CaGd2SnC in P4/mmm by r2SCAN => K0 71 GPa
NiBe (nickel beryllide) in Pm-3m, No. 221 by r2SCAN => K0 199 GPa
hexagonal vanadium disilicide, nonmagnetic calculation by r2SCAN => K0 189 GPa [observed: VSi2 (P6222): bulk modulus 167.2 GPa (single crystal, Hill average of measured single-crystal elastic constants)]
AgAuS in Pnma, No. 62 by r²SCAN+rVV10 => K0 55 GPa
LiV3N4 in Pnnm, No. 58 by r2SCAN => K0 278 GPa
MgAlSi in Pnma, No. 62 by r2SCAN => K0 74 GPa
LiScBeP2 in P3m1 by r2SCAN => K0 88 GPa
KPd2P in P4/nmm, No. 129 by r2SCAN => K0 37 GPa
BaAgSi in Immm, No. 71 by r2SCAN => K0 45 GPa
CaMoO4 (calcium molybdenum oxide) in Cmcm, No. 63 by r2SCAN => K0 44 GPa [observed: CaMoO4 (I41/a): bulk modulus 80.5 GPa (single crystal, 298 K, Reuss value from single-crystal elastic constants)]
ScRe3Si8 in P4/mmm, No. 123 by r2SCAN => K0 204 GPa
HfMoSi in Pnma, No. 62 by r2SCAN => K0 197 GPa
RbNaTiO3 in C2/c, No. 15 by r²SCAN+rVV10 => K0 72 GPa
PtRh2O5 in C2/c, No. 15 by r2SCAN => K0 216 GPa
TiW2B6 in P63/mmc, No. 194 by PBE => K0 300 GPa
Tb3TiBi5 in P63/mcm, No. 193 by r²SCAN+rVV10 => K0 68 GPa
LaPdGe2 in Cmcm, No. 63 by r2SCAN => K0 97 GPa
KV3O6(SeO3)2 in P63 by r²SCAN+rVV10 => K0 44 GPa
NaAg2 in Fd-3m by r2SCAN => K0 54 GPa
BaLaMn2O6 in Fm-3m, No. 225 by r²SCAN+U => K0 177 GPa
AuMo2S4Br in Pmm2, No. 25 by r²SCAN+rVV10 => K0 41 GPa
NbW9 in P4/mmm, No. 123 by r2SCAN => K0 305 GPa
RbTlBr2 in Amm2, No. 38 by r²SCAN+rVV10 => K0 19 GPa
GdPdCd in P-62m, No. 189 by r2SCAN => K0 87 GPa
Nb3Ni8Al5 in Pm-3m by PBE => K0 170 GPa
Au2HgP2 in Cmcm, No. 63 by r2SCAN => K0 82 GPa
Sr2MnPdO5 in P4/mmm, No. 123 by r2SCAN => K0 157 GPa
beta-Cr2N in P-31m, no spin by r2SCAN => K0 310 GPa [observed: Cr2N (P-31m): bulk modulus 275 GPa (powder, synchrotron X-ray diffraction in a diamond anvil cell)]
CsKHg2F6 in Fm-3m, No. 225 by r2SCAN => K0 60 GPa
K3Be4As4 in P-6m2, No. 187 by r2SCAN => K0 38 GPa
NaTbSe2 in R-3m by r²SCAN+rVV10 => K0 44 GPa
BeMnAl2O6 in P21, No. 4 by r²SCAN+U => K0 232 GPa